Calculated properties

Compound & Space group & System & expt. & Functional & Remark & Result \\
\hline
SnSbSF3 & Pm & - & - & r²SCAN & - & magnetic moment per atom 0.00 μ_B/atom \\
Ir₃RhB & P3m1 & compare: mixture & - & RPBE & - & RPBE band gap 0.00 eV \\
α-bismuth tetratitanate & - & - & - & DD-r2SCANH with spin-orbit coupling & - & energy by which the lowest direct gap exceeds the band gap with the DD-r2SCANH functional 0.33 eV \\
Ra2ZnSi & P63/mmc & - & - & linear response in PBEsol & - & electron-phonon interaction constant λ 0.35 \\
AlZnSbTe & R3m & - & - & r²SCAN & - & atomic volume 29.0 A^3/atom \\
PbY₂C & P6₃/mmc & - & - & r2SCAN+rVV10 & - & formation energy per atom -0.67 eV atom⁻¹ \\
BaPd8P & Fm-3m & - & - & r²SCAN & - & computed energy gap 0.00 eV \\
calcium chlorite & C2/m & - & Ca(ClO2)2 (phase not stated): density 2.65 g/cm³ (293 K) & r²SCAN & - & ρ_calc 2.81 g/cm3; signed distance to the hull of all other phases (positive above) 323 meV per atom; cohesive energy per atom 3.16 eV atom⁻¹ \\
ScIn(BO3)2 & R-3 & - & - & DD-r2SCANH with spin-orbit coupling & - & energy by which the lowest direct gap exceeds the band gap with the DD-r2SCANH functional 0.31 eV \\
V₂BaTl₄O₈ & Cmc2₁ & - & - & r²SCAN & - & formation energy per atom -2.08 eV atom⁻¹ \\
NiDy₂As₂ & P6₃/mmc & - & - & r2SCAN, from the Fermi surface & - & average Drude plasma frequency 2.06 eV \\
ZnTi2SnO6 & P-3 & - & - & r²SCAN & - & ρ_calc 4.74 g/cm3; signed distance to the hull of all other phases (positive above) 18 meV per atom; cohesive energy per atom 5.71 eV atom⁻¹ \\
Cu₂BaO₂ & I4₁/amd & - & - & r2SCAN+rVV10 with independent particles and HSE06's gap, at long wavelengths & - & static birefringence Δn (IPA) 0.027; static refractive index in the independent-particle approximation 2.25 \\
OsTc₂Ta₂Zr & P3̄m1 & - & - & r²SCAN & - & atomic volume 16.4 A^3/atom \\
TaH₃As₂O₉ & C2 & start: r²SCAN & - & G₀W₀@r2SCAN & - & minimum direct G0W0 band gap (r2SCAN starting point) 6.19 eV; direct QP gap minus fundamental QP gap (G_0W_0 from r2SCAN) 0.03 eV \\
Sn₂GaLi₅ & I4̄2d & - & - & r²SCAN & - & magnetic moment per atom 0.00 μ_B/atom \\
CsClF & I4/mmm & - & - & rev-vdW-DF2 & - & formation energy per atom -1.98 eV atom⁻¹ \\
SrC₅ & Cmmm & - & - & r²SCAN & - & ρ_calc 3.58 g/cm3; cohesive energy per atom 6.67 eV atom⁻¹; density of states at the Fermi energy 0.228 per eV per atom \\
full-Heusler BiPd₂Dy & - & compare: mixture & - & GGA-PBEsol & 4f levels left out & PBEsol equilibrium volume 19.82 A^3/atom; E_form at the PBEsol level -0.761 eV atom⁻¹ \\
HgSbAsS₄ & P1 & - & - & r2SCAN+rVV10 & - & static dielectric constant ε0 16.1 \\
Ga₄Na & I4/mmm & - & - & r²SCAN & - & width of the spectral range with hyperbolic behavior 0.06 eV; CIELAB chroma C*ab 2; CIE 1976 lightness (L*) 82; a* (CIE 1976 L*a*b*) 1; b* -2; lowest of the three principal plasma energies 2.91 eV \\
InYTe₃ & P3̄m1 & - & - & optB86b-vdW & - & magnetic moment per atom 0.00 μ_B/atom \\
potassium bromate & R3m & - & - & HSE06 & - & computed energy gap 5.60 eV \\
calcium hafnium oxide & Cmcm & temperature: 300 & - & Boltzmann equation in PBEsol & - & directionally averaged lattice thermal conductivity κl at 300 K from the phonon BTE with PBEsol force constants 7.56 W/m·K \\
potassium molybdate(VI) & Pnma & - & K2MoO4 (C2/m): volume 18.21 Å³/atom (diffraction) & r²SCAN & - & atomic volume 18.8 A^3/atom \\
Mg₃Ca₃Ge₂S₈ & R3m & - & - & HSE06 & - & atomic volume 20.5 A^3/atom \\
Heusler InTiCu₂ & - & - & volume 15.05 Å³/atom (diffraction) & r2SCAN+rVV10 & - & atomic volume 14.7 A^3/atom \\
lanthanum oxide iodide & P4/nmm & - & - & rev-vdW-DF2 & - & ρ_calc 5.96 g/cm3; signed distance to the hull of all other phases (positive above) -170 meV per atom \\
NaAsF6 & Cm & - & - & r²SCAN & - & electronic contribution to the dielectric constant 1.73; min. optical phonon freq. (Γ point) -29 cm⁻¹; maximum zone-center phonon frequency with LO-TO splitting 747 cm⁻¹ \\
PdCaF₄ & I4/mcm & temperature: 300 & - & Boltzmann equation in PET-MAD, on a structure that the potential relaxed and DFT didn't & - & off-diagonal fraction κOD/κL at 300 K (phonon Boltzmann transport, MLFF) 7 %; fraction of the scattering of heat-carrying phonons arising from four-phonon (4ph) processes at 300 K in a Boltzmann transport calculation with a machine learning interatomic potential (MLIP) 6 %; Λ at κ_cum/κL = 0.5 (MLP-based phonon BTE, 300 K) 21.8 nm \\
Li₂NaPH₂ & P2₁/m & - & - & G0W0 with spin-orbit coupling & - & computed energy gap 3.62 eV \\
AlBa₄Si₃ & Amm2 & - & - & r²SCAN & - & ρ_calc 4.12 g/cm3; signed distance to the hull of all other phases (positive above) 20 meV per atom; cohesive energy per atom 3.68 eV atom⁻¹; density of states at the Fermi energy 0.43 per eV per atom \\